Simulation summary

- orthorhombic erbium tin germanide ErSnGe [Cmcm]: MACE-MPA-0 (machine-learned potential) atomic volume 23.6 Å³ per atom
- CsCl-type PtSc: rev-vdW-DF2 density of states N(E) averaged over approximately E_F ± 0.2 eV 0.596 states/eV per atom, mean Fermi velocity ⟨v_F⟩ 7.502 10⁵ m/s
- cubic rhodium platinum germanide RhPtGe [F-43m], Ni dopant on a Rh site, 1 of 8 replaced: SevenNet-l3i5 (machine-learned potential) energy of substitution 0.40 eV
- orthorhombic BiCu4Ag2AsSe8 [Amm2]: r²SCAN atomic volume 23.9 Å³ per atom
- orthorhombic tantalum niobium antimonide TaNb12Sb3 [Pmmm]: rev-vdW-DF2 density of states N(E) averaged over approximately E_F ± 0.4 eV 0.777 states/eV per atom
- Zr2ScIr6Co3 [C2/m]: r²SCAN density of states N(E) averaged over approximately E_F ± 0.4 eV 0.790 states/eV per atom, spin polarization around the Fermi energy -15.63 %, Hill-averaged shear modulus G_H 97.03 GPa, Young's modulus (Voigt–Reuss–Hill average) 253.8 GPa, largest on-site spin moment 2.071 μB, Voigt-Reuss-Hill Poisson ratio ν_VRH 0.308
- hexagonal calcium carbide CaC12 [P6/mmm], 2D form, 2L: SCAN+rVV10 density of states N(E) averaged over approximately E_F ± 0.2 eV 0.183 states/eV per atom
- orthorhombic zirconium nickel silicide Zr2NiSi3 [Fmmm], neutral Ni-on-Si antisite (site 2 of 2), 24-atom supercell, elemental reference states: LDA (remark: doubtful: it includes the strain energy of another functional's geometry) formation enthalpy 0.48 eV
- intermetallic VPd2, (100) slab, about 12 Å thick, with platinum in place of the outermost palladium: PBEsol work function φ 4.89 eV
- tetragonal ordered SrZn2Ge0.5Si1.5 [P-4m2], In dopant on a Si site (4-fold site), 1 of 12 replaced: HSE06 (remark: doubtful) density of states N(E) averaged over approximately E_F ± 0.4 eV 0.152 states/eV per atom
- intermetallic Sc2FePt, (110) slab, about 11 Å thick, with ruthenium in place of the outermost iron: r²SCAN work function φ 4.09 eV
- orthorhombic intermetallic V15Co [Cmmm], neutral vacant vanadium site (site 3 of 7), calculated in a cell of 32 atoms: HSE06 density of states N(E) averaged over approximately E_F ± 0.4 eV 0.998 states/eV per atom
- GaS [C2/m], sheet, 1 layer: LDA computed bandgap energy 2.27 eV; vs measured: GaS (2H hexagonal, P63/mmc): band gap 2.7 eV (few layers, 5 layers, spectroscopic imaging ellipsometry)
- rhombohedral LaSrAsSe [R3m], Br dopant on a Se site, 1 of 7 replaced: PET-OMat-S (machine-learned potential) energy of substitution 0.26 eV
- ReB2-type WB2 [P63/mmc], C substituting for B, 1 in 16: r²SCAN+rVV10 density of states N(E) averaged over approximately E_F ± 0.4 eV 0.152 states/eV per atom
- trigonal intermetallic Sc3Zn2Ga(11-20) slab [P-3m1], film 4.7 angstroms in thickness: HSE12s density of states N(E) averaged over approximately E_F ± 0.2 eV 0.944 states/eV per atom
- orthorhombic chromium cobalt carbide Cr2CoC [Pnma]: PBEsol heat of formation -0.13 eV/atom
- trigonal ordered Hf0.5Ti0.5Se1.5Te0.5 [P3m1], Bi dopant on a Te site, 1 of 4 replaced: r²SCAN+D3(BJ) density of states N(E) averaged over approximately E_F ± 0.4 eV 0.386 states/eV per atom
- Y3IrO [Cmcm], (100) surface, 5.5 Å film: r²SCAN surface energy γ 1.28 J/m2
- intermetallic ScZr2Zn6, (10-10) slab, thickness ≈ 13 Å, indexed as {11-20} in the underlying hexagonal cell, Li substituted for the outermost Zn: r²SCAN density of states N(E) averaged over approximately E_F ± 0.2 eV 0.938 states/eV per atom
- tetragonal niobium telluride Nb2Te [P4/nmm], neutral Nb-on-Te antisite, 24-atom simulation cell, Te-rich chemical potentials: r²SCAN+D3(BJ) formation enthalpy 3.11 eV
- monoclinic scandium copper telluride Sc4CuTe [P21/m], S dopant on a Te site, 1 of 4 replaced: r²SCAN+SOC (remark: doubtful: it includes the strain energy of another functional's geometry) energy of substitution -0.72 eV
- hexagonal intermetallic Hf2Fe3Pt [P63/mmc]: PBEsol (remark: doubtful) density of states N(E) averaged over approximately E_F ± 0.4 eV 0.962 states/eV per atom, largest on-site spin moment 1.566 μB
- monoclinic ordered CuSbSe0.5S0.5Te [P2/m]: rev-vdW-DF2 (remark: doubtful: the gap is so narrow that the bands may be inverted) hole eff. mass (directional harmonic avg.) 0.509 mₑ
- orthorhombic intermetallic CaRhBi [Pnma]: HSE06 computed bandgap energy 0.00 eV
- L21 AlCo2Ta, Pb dopant on an Al site, 1 of 8 replaced: HSE06 (remark: doubtful: it includes the strain energy of another functional's geometry) energy of substitution 2.55 eV
- tetragonal cobalt tungsten silicide Co2WSi2(100) slab [I4/mmm], film 3.5 angstroms in thickness: HSE12s (remark: doubtful: it includes the strain energy of another functional's geometry) surface energy γ 0.90 J/m2
- rhombohedral Cd6S4SeTe [R3], neutral vacant Cd site (next to 4 S), 24-atom supercell, elemental reference states: r²SCAN formation enthalpy 4.31 eV
- Lu4SiCCl4 [P2/m]: SCAN+rVV10 computed bandgap energy 0.00 eV
- monoclinic zirconium molybdenum oxide ZrMoO5 [C2/c]: r²SCAN+D3(BJ) atomic volume 15.7 Å³ per atom
- tetragonal intermetallic Co4Pt5Cu(101) slab [P4/mmm], film 10.6 angstroms in thickness: r²SCAN density of states N(E) averaged over approximately E_F ± 0.2 eV 0.681 states/eV per atom, spin polarization around the Fermi energy -46.78 %, largest on-site spin moment 2.241 μB
- monoclinic H2CuSe2O6 [P21/c], Bi dopant on a Cu site, 1 of 4 replaced: r²SCAN (remark: not the ground state) unit cell dimension a 5.957 Å, lattice parameter b 7.648 Å, c 8.452 Å, average of the 4 shortest interatomic distances from the doping site 2.316 Å, change in cell volume per atom 6.647 %